Crystal & Symmetry & Method & Calculated band gap [eV] & experimental value \\
\hline
ScInN2 & P3m1 & GW (G0W0@PBE) & 1.87 & - \\
NaCl-type CsI & - & HSE06@PBE & 4.93 & CsI (Pm-3m): band gap = 6.2 eV \\